First-principles data

Fe3Pd4 in C2/m; DFT (r2SCAN); lattice constant a 8.718 Å; lattice constant b 3.831 Å; lattice constant c 5.861 Å; density 10.09 g/cm³; mean distance to the nearest neighbour 2.585 Å; β of the conventional cell 94.38 °
triclinic Ga2TeSe2 in P1; hybrid DFT (HSE06); lattice constant a 6.909 Å; lattice constant b 6.942 Å; lattice constant c 6.945 Å; density 5.081 g/cm³; mean distance to the nearest neighbour 2.432 Å
Pt3S2Te2Se2, two-dimensional crystal; DFT (r2SCAN); lattice constant a 3.726 Å; lattice constant b 19.29 Å; mean distance to the nearest neighbour 2.475 Å; height between the outermost atoms 3.301 Å; shortest distance from Pt to its first shell of neighbours 2.385 Å; longest distance from Pt to its first shell of neighbours 2.687 Å
monoclinic C4H9N5 in C2/c, (001) biaxial strain, ε = -0.5%; HSE06+D3; lattice constant a 15.94 Å; lattice constant b 6.070 Å; lattice constant c 12.74 Å; density 1.381 g/cm³; mean distance to the nearest neighbour 1.150 Å; shortest distance from H to its first shell of neighbours 1.065 Å
tetragonal Nb4W5 in I4/mmm, [110] axis strained uniaxially by +3.6%; DFT (r2SCAN); lattice constant a 9.769 Å; lattice constant c 3.190 Å; density 14.10 g/cm³; mean distance to the nearest neighbour 2.727 Å; shortest distance from Nb to its first shell of neighbours 2.718 Å; longest distance from Nb to its first shell of neighbours 3.370 Å
Ga5NPAs3 in Imm2; hybrid DFT (HSE06); lattice constant a 3.828 Å; lattice constant b 3.828 Å; lattice constant c 26.73 Å; density 5.243 g/cm³; mean distance to the nearest neighbour 2.307 Å
C14H14N4O4 in P-1, at 4 GPa; r2SCAN+D3(BJ); lattice constant a 4.475 Å; lattice constant b 8.057 Å; lattice constant c 8.351 Å; density 1.795 g/cm³; mean distance to the nearest neighbour 1.136 Å; shortest distance from O to its first shell of neighbours 1.064 Å
LaAlSiO in P63mc, at 7.5 GPa; hybrid DFT (HSE06); lattice constant a 4.034 Å; lattice constant c 10.40 Å; density 4.757 g/cm³; mean distance to the nearest neighbour 2.115 Å; shortest distance from Al to its first shell of neighbours 1.801 Å; longest distance from Al to its first shell of neighbours 1.801 Å
tetragonal Hf4PtPd in P4/mmm, (001) biaxial strain, ε = +0.75%; DFT (r2SCAN); lattice constant a 3.308 Å; lattice constant c 10.55 Å; density 14.60 g/cm³; mean distance to the nearest neighbour 2.870 Å; shortest distance from Hf to its first shell of neighbours 2.862 Å; longest distance from Hf to its first shell of neighbours 3.628 Å
monoclinic C9H14Cl6N2O4 in P2_1; rVV10; lattice constant a 6.289 Å; lattice constant b 18.95 Å; lattice constant c 6.829 Å; density 1.753 g/cm³; mean distance to the nearest neighbour 1.266 Å; β of the conventional cell 96.41 ° [expt.: a = 6.337, b = 19.79, c = 6.947 Å (293 K, X-ray diffraction, on the paper's own axes)]
rhombohedral As3SeS2Cl3 in R3; rVV10; lattice constant a 6.424 Å; lattice constant c 17.84 Å; density 3.705 g/cm³; mean distance to the nearest neighbour 2.603 Å
hexagonal calcium iridate in P6_322, (0001) biaxial strain, ε = +0.5%; DFT (r2SCAN); lattice constant a 5.508 Å; lattice constant c 5.178 Å; density 6.842 g/cm³; mean distance to the nearest neighbour 2.094 Å; shortest distance from Ca to its first shell of neighbours 2.375 Å; longest distance from Ca to its first shell of neighbours 2.375 Å
tetragonal AgCuAl2S4 in I-42m, at 10 GPa; hybrid DFT (HSE06); lattice constant a 5.126 Å; lattice constant c 10.92 Å; density 4.094 g/cm³; mean distance to the nearest neighbour 2.243 Å; shortest distance from Cu to its first shell of neighbours 2.240 Å; longest distance from Cu to its first shell of neighbours 2.240 Å
orthorhombic ScNiGe in Pnma; DFT-PBE; lattice constant a 6.478 Å; lattice constant b 4.098 Å; lattice constant c 7.082 Å [expt.: a = 6.456 Å (Guinier powder X-ray diffraction, on the paper's own axes)]
triclinic C12H8N2O4 in P-1, at 4 GPa; HSE06+D3; lattice constant a 3.416 Å; lattice constant b 6.015 Å; lattice constant c 10.52 Å; density 1.920 g/cm³; mean distance to the nearest neighbour 1.157 Å; shortest distance from N to its first shell of neighbours 1.319 Å [expt.: C12H8N2O4 (P-1): a = 3.738, b = 6.393, c = 10.779 Å (single crystal, 298 K, single-crystal X-ray diffraction, on the paper's own axes)]
Ti7Bi in I4/mmm, -1.5% biaxial strain in the (110) plane; DFT (r2SCAN); lattice constant a 4.063 Å; lattice constant c 17.22 Å; density 6.359 g/cm³; mean distance to the nearest neighbour 2.839 Å; shortest distance from Bi to its first shell of neighbours 2.839 Å; longest distance from Bi to its first shell of neighbours 3.055 Å
rhombohedral Cd5S3SeTe in R3m; DFT (r2SCAN); lattice constant a 3.968 Å; lattice constant c 49.16 Å; density 6.426 g/cm³; mean distance to the nearest neighbour 2.788 Å; shortest distance from Cd to its first shell of neighbours 2.744 Å; longest distance from Cd to its first shell of neighbours 2.996 Å
rhombohedral Cd2Zn3Se3Te2 in R3m, at 1.5 GPa; hybrid DFT (HSE06); lattice constant a 4.228 Å; lattice constant c 52.31 Å; density 5.618 g/cm³; mean distance to the nearest neighbour 2.557 Å; shortest distance from Se to its first shell of neighbours 2.445 Å; longest distance from Se to its first shell of neighbours 2.636 Å
hexagonal Ta2Nb2VN5 in P-6m2; DFT (r2SCAN); lattice constant a 2.915 Å; lattice constant c 14.17 Å; density 10.65 g/cm³; mean distance to the nearest neighbour 2.191 Å
orthorhombic Ru3Al2Si in Cmmm, (100) biaxial strain, ε = +4.5%; DFT (r2SCAN); lattice constant a 4.053 Å; lattice constant b 13.08 Å; lattice constant c 3.085 Å; density 7.825 g/cm³; mean distance to the nearest neighbour 2.550 Å; shortest distance from Si to its first shell of neighbours 2.547 Å
tetragonal diiron carbide in I4/mcm, at 4 GPa; DFT-PBEsol; lattice constant a 4.736 Å; lattice constant c 4.437 Å; density 8.254 g/cm³; mean distance to the nearest neighbour 2.066 Å; shortest distance from C to its first shell of neighbours 2.066 Å; longest distance from C to its first shell of neighbours 2.219 Å [expt.: Fe2C (phase not stated) at ambient pressure: density 7.16 g/cm³ (X-ray density)]
Hg4STe3 in R3m; DFT (r2SCAN); lattice constant a 4.546 Å; lattice constant c 44.46 Å; density 7.620 g/cm³; mean distance to the nearest neighbour 2.742 Å
D019 MoCo3, [1-100] axis strained uniaxially by -3%; DFT-PBEsol; lattice constant a 4.941 Å; lattice constant c 4.054 Å; density 10.36 g/cm³; mean distance to the nearest neighbour 2.420 Å; shortest distance from Mo to its first shell of neighbours 2.470 Å; longest distance from Mo to its first shell of neighbours 2.548 Å [expt.: unstrained MoCo3 (P63/mmc): a = 5.125, c = 4.113 Å (quoted from experiment)]
monoclinic IrRhPt4Al8 in P2/m; DFT (r2SCAN); lattice constant a 7.277 Å; lattice constant b 4.222 Å; lattice constant c 7.309 Å; density 10.13 g/cm³; mean distance to the nearest neighbour 2.535 Å; β of the conventional cell 109.5 °
AgCuAl2Se4 in I-42m; hybrid DFT (HSE06); lattice constant a 7.907 Å; lattice constant b 7.908 Å; lattice constant c 11.91 Å; density 4.827 g/cm³; mean distance to the nearest neighbour 2.448 Å
orthorhombic PbH3BrClF in Pnma, at 1 GPa; r2SCAN+D3(BJ); lattice constant a 10.04 Å; lattice constant b 6.738 Å; lattice constant c 7.673 Å; density 4.411 g/cm³; mean distance to the nearest neighbour 1.922 Å; shortest distance from H to its first shell of neighbours 1.732 Å
monoclinic antimony trioxide in P2_1/m, at 4 GPa; r2SCAN+D3(BJ); lattice constant a 6.609 Å; lattice constant b 7.291 Å; lattice constant c 6.701 Å; density 6.262 g/cm³; mean distance to the nearest neighbour 1.980 Å; shortest distance from Sb to its first shell of neighbours 1.964 Å [expt.: Sb2O3 (valentinite, Pccn) at ambient pressure: density 5.67 g/cm³]
SrMoPO2 in P4/mmm; DFT (r2SCAN); lattice constant a 4.033 Å; lattice constant c 4.815 Å; density 5.226 g/cm³; mean distance to the nearest neighbour 2.262 Å; shortest distance from Sr to its first shell of neighbours 2.852 Å; longest distance from Sr to its first shell of neighbours 3.141 Å
rhombohedral FeMn3Ni3 in R3m, [0001] axis strained uniaxially by -0.8%; DFT (r2SCAN); lattice constant a 2.446 Å; lattice constant c 41.74 Å; density 9.139 g/cm³; mean distance to the nearest neighbour 2.394 Å; shortest distance from Fe to its first shell of neighbours 2.343 Å; longest distance from Fe to its first shell of neighbours 2.480 Å
rhombohedral nickel disulfide in R-3m; rVV10; lattice constant a 3.400 Å; density 3.764 g/cm³; mean distance to the nearest neighbour 2.289 Å [expt.: NiS2 (vaesite, Pa-3): density 4.435 g/cm³ (298 K, X-ray cell volume)]
triclinic Sn4BiAs2 in P1; DFT-PBEsol; lattice constant a 7.106 Å; lattice constant b 7.302 Å; lattice constant c 8.426 Å; density 6.620 g/cm³; mean distance to the nearest neighbour 2.750 Å
rhombohedral C6F15P in R-3, at 3 GPa; HSE06+D3; lattice constant a 12.91 Å; lattice constant c 10.03 Å; density 2.668 g/cm³; mean distance to the nearest neighbour 1.362 Å; shortest distance from C to its first shell of neighbours 1.326 Å; longest distance from C to its first shell of neighbours 1.353 Å [expt.: C6F15P (R-3) at ambient pressure: a = 13.459, c = 10.811 Å (100 K, diffraction)]